- TaRhS4, sheet: rSCAN IP 6.14 eV
- ordered In0.25Sc0.75N (Pmm2), under biaxial strain of +3% in the (001) plane, other dimensions fixed: HSE06 calculated smallest valence-to-conduction band gap at the same k-point 2.195 eV
- Cu2 I1 N1 (I-4m2), at 2 GPa: PBE mean density of states in a window of roughly ±0.2 eV centred on EF 0.659 states/eV per atom, ⟨vF⟩ 3.501 10⁵ m/s
- La4Y2O9 (C2/m), -2.25% biaxial strain in the (001) plane, other dimensions held: r2SCAN average electron effective mass 1.30 m_0
- In1 Na1 S1 (P4/mmm): LDA elastic modulus C13 -2.14 GPa, elastic modulus C33 137.4 GPa, elastic modulus C44 8.03 GPa, ν (Hill average) 0.254, vL (polycrystal) 3.737 km s⁻¹, polycrystalline transverse sound velocity 2.147 km s⁻¹
- ordered AlP0.5As0.5 (P3m1), uniaxially strained by -1.6% along [0001]: WC+SOC calculated smallest valence-to-conduction band gap at the same k-point 1.674 eV
- As1 B2 P1 (P-4m2): GW (G0W0@PBE) calculated energy band gap 1.81 eV
- half-Heusler CePdBi: PBE a 6.864 Å, D_calc 9.355 g cm⁻³, mean NN distance 2.972 Å [measured: a = 6.818 Å (powder, X-ray diffraction)]
- Cu1 Ga1 I4 (I-4), +1.5% (001) biaxial strain: GLLB-SC average electron effective mass 0.81 m_0
- C3 Ga3 Sc1 (P63/mmc): PET-OMat-S (machine-learned potential) elastic modulus C44 98.21 GPa
- strontium monosilicide (SrSi) (Pnma): optB86b-vdW mean density of states in a window of roughly ±0.2 eV centred on EF 0.302 states/eV per atom
- Sr3FeWO7 (I4mm), +5.4% shear strain between [001] and [110]: PBE total magnetic moment per atom 0.32 μB per atom
- C1 N2 Nb4 (I4/mmm), -0.75% (001) biaxial strain: r2SCAN calculated energy band gap 0.00 eV
- B2NAs (Pm): PBEsol mean density of states in a window of roughly ±0.4 eV centred on EF 0.139 states/eV per atom
- Ca1 H4 Rb2 (I4/mmm), -2% (110) biaxial strain: PBEsol mean atomic volume 19.9 Å³/atom [measured: unstrained Ca1 H4 Rb2 (I4/mmm): volume = 21.57 Å³/atom (diffraction)]
- Nb1 O5 Ta1 (Pmn21): LDA average electron effective mass 0.48 m_0
- Nb1 Si4 Ti1 (F222): r2SCAN (remark: doubtful: it includes the strain energy of another functional's geometry) E_f -0.53 eV/atom
- caustic soda (NaOH) (Pbcm): GW (G0W0@PBE) calculated energy band gap 6.31 eV
- dinickel germanide (Ni2Ge) (P63/mmc), at 1.5 GPa: PBEsol mean density of states in a window of roughly ±0.2 eV centred on EF 0.603 states/eV per atom
- beta1-NiZn, +1% (001) biaxial strain: PBEsol mean atomic volume 11.3 Å³/atom [measured: unstrained NiZn (P4/mmm): volume = 12.19 Å³/atom (diffraction)]
- As1 Li6 Nb1 O8 (P2): PBEsol (remark: doubtful) directional harmonic mean hole mass ⟨1/mh*⟩⁻¹ 1.843 m_0
- As1 Br1 K2 Li2 (R3m), at 0.5 GPa: r2SCAN mean atomic volume 32.5 Å³/atom
- Co1 Fe2 Ni1 (P4/mmm), -2.25% [100] uniaxial strain, lateral dimensions fixed: LDA electronic density of states at the Fermi level N(EF) 1.333 states/eV per atom, ⟨vF⟩ 2.601 10⁵ m/s, spin polarization ratio near the Fermi energy 1.53 %, maximum atom-resolved spin moment 2.300 Bohr magnetons
- Ni4 Pt1 (C2/m), NM calculation: PBEsol mean atomic volume 11.4 Å³/atom
- ordered W0.5Mo0.5Te2 (P-6m2), at 1.5 GPa: LDA average electron effective mass 0.42 m_0
- TaSi2 (P6/mmm): PBE electronic density of states at the Fermi level N(EF) 0.402 states/eV per atom, ⟨vF⟩ 8.912 10⁵ m/s
- titanium(III) oxyfluoride (TiOF) (R-3m): PBE mean density of states in a window of roughly ±0.2 eV centred on EF 0.739 states/eV per atom, spin polarization ratio near the Fermi energy 99.74 %, maximum atom-resolved spin moment 0.915 Bohr magnetons
- Hf3 N8 Si3 (P-6): PBE0 calculated smallest valence-to-conduction band gap at the same k-point 4.180 eV
- L12 Pd3Fe: revPBE mean density of states in a window of roughly ±0.2 eV centred on EF 0.756 states/eV per atom, ⟨vF⟩ 3.208 10⁵ m/s, spin polarization ratio near the Fermi energy -46.57 %, Voigt–Reuss–Hill shear modulus 67.55 GPa, Young's modulus E in the Hill approximation 178.3 GPa, elastic modulus C11 218.3 GPa [measured: C11 = 206 GPa (L12 ordered (Cu3Au type), 80 K)]
- ordered CdS0.25Se0.25Te0.5 (Pm), -1.5% (001) biaxial strain: PBEsol softest optical mode frequency at q = 0 (negative if unstable) 20.42 1/cm
- ordered Hf0.5Zr0.5C (R-3m): PBEsol mean density of states in a window of roughly ±0.2 eV centred on EF 0.150 states/eV per atom
- B1 Mn1 Nb1 (Fmmm): PBEsol a 4.594 Å, b-axis lattice constant 7.416 Å, c lattice constant 7.812 Å, D_calc 7.918 g cm⁻³, mean NN distance 2.288 Å